[HSE06] thallium cadmium chloride (space group #62): theoretical band gap = 4.0 eV
[DD-r²SCANH with spin-orbit coupling] barium indium oxide BaIn2O4 (space group #62): theoretical band gap = 4.3 eV; vs expt.: BaIn2O4 (monoclinic, P21/c): band gap 2.8 eV (powder, diffuse reflectance)
[HSE06] CuAlSeS (space group #26): theoretical band gap = 2.7 eV
[HSE06] barium azide (space group #11): theoretical band gap = 5.1 eV
[DD-r²SCANH with spin-orbit coupling] indium tungsten oxide In6WO12 (space group #148): theoretical band gap = 4.5 eV
[HSE06+D3] Al2Se3 (space group Cc), no spin: theoretical band gap = 3.0 eV; vs expt.: Al2Se3 (Cc): band gap 3.1 eV
[r²SCAN+rVV10] CuGeI3 (space group #156): theoretical band gap = 0.8 eV
[DD-r²SCANH with spin-orbit coupling] bismuth phosphate (space group #88): theoretical band gap = 4.9 eV; vs expt.: BiPO4 (P21/c): band gap 3.92 eV (powder, diffuse reflectance)
[an optimally tuned hybrid with spin-orbit coupling] Y2TiSnO7 (space group Imma): theoretical band gap = 5.1 eV
[HSE06+D3] lucabindiite (KAs4O6Cl): theoretical band gap = 4.7 eV
[r2SCAN] sodium gallium tin sulfide NaGaSnS4 (space group #82): theoretical band gap = 2.7 eV
[LDA] neodymium nickel arsenide NdNi2As2 (space group #129) (remark: 4f levels left out): theoretical band gap = 0.0 eV
[r2SCAN] TlZr2BBr2 (space group #164): theoretical band gap = 0.0 eV
[HSE06] lead platinum iodide Pb7PtI16 (space group #2): theoretical band gap = 2.3 eV
[r2SCAN] intermetallic YTa5Ru4 (space group #123): theoretical band gap = 0.0 eV
[r²SCAN+rVV10] thallium cadmium chloride TlCd2Cl7 (space group #166): theoretical band gap = 0.8 eV
[HSE06] Be4P6N12S (space group #8): theoretical band gap = 4.7 eV
[HSE06] Sr9Ti8GeO27 (space group #148): theoretical band gap = 3.5 eV
[HSE06] WSeS (space group P-3m1): theoretical band gap = 1.4 eV; vs expt.: WSeS (P3m1): optical gap 1.9 eV (film, 1 layer, 0 K, photoluminescence)
[HSE06] scheelite-type hafnium silicate (space group #88): theoretical band gap = 6.8 eV; vs expt.: HfSiO4 (amorphous): band gap 6.0 eV
[HSE06] fluoroperovskite cesium calcium fluoride: theoretical band gap = 9.2 eV
[HSE06+D3] Sc16Sn4O19F18 (space group #1): theoretical band gap = 2.4 eV
[GW (G0W0@r²SCAN)] lithium aluminum tantalum oxide Li7AlTa2O10 (space group #2): theoretical band gap = 7.4 eV
[DD-r²SCANH with spin-orbit coupling] TaSbO5 (space group #2): theoretical band gap = 5.4 eV
[r²SCAN+rVV10] WSiO5 (space group P4/n): theoretical band gap = 3.7 eV
[HSE06] CuBTe2 (space group I-42d): theoretical band gap = 1.8 eV
[HSE06] magnesium tellurite (space group #62): theoretical band gap = 4.6 eV
[r2SCAN] BBO (space group #97): theoretical band gap = 5.8 eV; vs expt.: BaB2O4 (β, R3c): band gap 6.2 eV (single crystal, 298 K, direct)
[r²SCAN+rVV10] intermetallic CsPd3Pb2 (space group #164): theoretical band gap = 0.0 eV
[HSE06] barylite-1O (BaBe2Si2O7): theoretical band gap = 7.6 eV
[r2SCAN] plutonium nickel silicide PuNiSi3 (space group #10): theoretical band gap = 0.0 eV
[r²SCAN+rVV10] RbCoO2 (space group R-3m): theoretical band gap = 1.7 eV